| formula | symmetry | case | theory | remark | result | lab value |
|---|---|---|---|---|---|---|
| Nb$_2$Co$_3$Ag | R-3m | - | PBE | doubtful | c 12.60 Å | - |
| magnesium metagermanate | C2/m | -1% biaxial strain parallel to (001) | PBEsol | - | volume 10.7 Å^3/atom | unstrained MgGeO3 (C2/c): volume 10.88 Å³/atom (293 K, diffraction) |
| NbMoCN | P3m1 | P3m1 site ordering, fraction of unlike pairs = 62% | SevenNet-l3i5 (machine-learned potential) | - | Voigt–Reuss–Hill shear modulus 104.5 GPa; E$_{Hill}$ 280.9 GPa; C11 436.6 GPa; C12 247.5 GPa; C13 230.1 GPa; C33 407.5 GPa | - |
| GST-124 | R-3m | (0001) plane strained biaxially by +2.4%, remaining dimensions unchanged | PBEsol | - | average nearest-neighbor distance ⟨d$_{NN}$⟩ 3.018 Å; smallest first-neighbour distance of antimony 3.044 Å; d$_{max}$ from Sb to its first coordination shell 3.203 Å | - |
| Fe$_2$PdMn | P3m1 | +2% biaxial strain parallel to (0001) | r2SCAN | not the ground state | magnetization M 2.37 Bohr magnetons per atom | - |
| ReMoO$_5$ | Cc | - | MACE-MPA-0 (machine-learned potential) | - | lowest q = 0 optical phonon frequency ν$_{opt}$ (minus sign if imaginary) 78.93 cm^-1 | - |
| Sn5Ge3O8 | Cm | - | HSE06@PBE | - | computed E$_g$ 2.22 eV | - |
| copper | - | +1.6% biaxial strain parallel to (001) | LDA | - | density of states N(E) averaged over approximately E$_F$ ± 0.2 eV 0.286 states/eV per atom; mean carrier speed at the Fermi energy 11.28 10⁵ m/s; energy difference ΔE with respect to the unstrained lattice 2.347 meV per atom; half-trace of the in-plane stress tensor (compression negative) 1.749 GPa | - |